First-principles data

PBEsol run on GaCa3O in Pm-3m, #221, -1.6% (001) biaxial strain (remark: without LO-TO splitting) finished: highest zone-center phonon frequency = 334 cm⁻¹
optB88-vdW run on InLu5 in P4/mmm, #123 finished: volume = 27.0 Å³ per atom
SG4 run on SnPdLuLi in F-43m, #216 finished: calculated band gap = 0.36 eV
BEEF-vdW run on SnHgAg2S3Se in Cm, #8 finished: shear modulus (Hill average) = 12.32 GPa, Young's modulus (Hill average) = 33.62 GPa, Poisson's ratio (Hill average) = 0.365, longitudinal speed of sound in a polycrystal = 3.263 km/s, transverse speed of sound in a polycrystal = 1.505 km/s, elastic Debye temperature = 168.0 K
PBEsol run on Al2Ga5InP8 in R3m, #160 (remark: without LO-TO splitting) finished: highest zone-center phonon frequency = 458 cm⁻¹
B3LYP run on ZnMg4O5 in Immm, #71, under 2 GPa finished: calculated smallest direct gap = 5.997 eV
HSE06 run on PtPd2Mn in P4/mmm, #123 finished: lowest optical phonon at the zone centre (negative if imaginary) = 130.3 cm⁻¹
r2SCAN+D3(BJ) run on 1T-hafnium disulfide finished: lattice constant a = 3.629 Å, lattice constant c = 5.878 Å, density = 6.008 g/cm³, mean distance to the nearest neighbour = 2.540 Å, mean distance from Hf to its 6 nearest neighbours = 2.540 Å [experimental value: a = 3.63, c = 5.86 Å (hexagonal), density = 6.03 g/cm³]
WC run on Fe3Ge in Fm-3m, #225, +2% (110) biaxial strain finished: density of states within about 0.2 eV of the Fermi level = 0.884 states/eV per atom, mean Fermi velocity = 2.982 10⁵ m/s, spin polarisation near the Fermi level = -21.27 %, largest spin moment on one atom = 2.561 μB [experimental value: unstrained Fe3Ge (Pm-3m): ordered moment = 2.2 μB (for Fe, magnetization and Mossbauer spectroscopy)]
HSE06 run on ZnMg2N2 in I4/mmm, #139, -3.6% biaxial strain in (100), no Poisson relaxation finished: calculated smallest direct gap = 1.114 eV
PBEsol run on Al2NP in Pmm2, #25 finished: bulk modulus = 100 GPa
HSE06+D3(BJ) run on P2Te in P21/m, #11 (remark: doubtful) finished: calculated smallest direct gap = 0.301 eV
PBEsol run on GeSiO4 in P2/c, #13 finished: bulk modulus = 273 GPa
HSE06 run on In4CuPd in I422, #97 finished: calculated band gap = 0.00 eV
PBEsol+SOC run on ZrPtAl in P-62m (remark: doubtful: it includes the strain energy of another functional's geometry) finished: formation energy = -1.05 eV per atom
HSE06 run on Co5Mn in P-62m, #189 (remark: doubtful: it relaxed to a cell whose proportions differ from the given one's by over 8%; without LO-TO splitting) finished: highest zone-center phonon frequency = 307 cm⁻¹
PET-OMat-S (machine-learned potential) run on Al8Ir2RhTi in P4/mmm, #123 finished: lowest optical phonon at the zone centre (negative if imaginary) = 61.20 cm⁻¹
HSE06 run on CdSr2Sb2 in Cmc21, #36, uniaxial strain ∥ [001]: +0.5% finished: lattice constant a = 4.764 Å, lattice constant b = 17.92 Å, lattice constant c = 8.006 Å, density = 5.162 g/cm³, mean distance to the nearest neighbour = 3.069 Å, shortest distance from Sb to its first shell of neighbours = 2.870 Å
HSE06+D3(BJ) run on Sr2H4Se3S in Cm, #8 finished: formation energy = -0.94 eV per atom
PET-OMAD-S (machine-learned potential) run on MoTa8W3 in Immm, #71, under 8 GPa finished: lowest optical phonon at the zone centre (negative if imaginary) = 87.84 cm⁻¹
PBEsol run on Ge3Pb6C in R3m, #160 finished: density of states within about 0.2 eV of the Fermi level = 0.253 states/eV per atom
PBEsol run on MoSrF6 in C2/m, #12, +1.5% biaxial strain in (100), no Poisson relaxation finished: mean distance to the nearest neighbour = 2.024 Å, shortest distance from F to its first shell of neighbours = 1.922 Å, longest distance from F to its first shell of neighbours = 1.976 Å
PBEsol run on AgPtScMg in F-43m, #216 finished: density of states within about 0.2 eV of the Fermi level = 0.569 states/eV per atom, mean Fermi velocity = 6.162 10⁵ m/s, shear modulus (Hill average) = 38.42 GPa, Young's modulus (Hill average) = 103.5 GPa, elastic constant C11 = 141.5 GPa, elastic constant C12 = 98.44 GPa
BEEF-vdW run on SnInAu8Pd2 in P-1, #2 finished: density of states within about 0.4 eV of the Fermi level = 0.334 states/eV per atom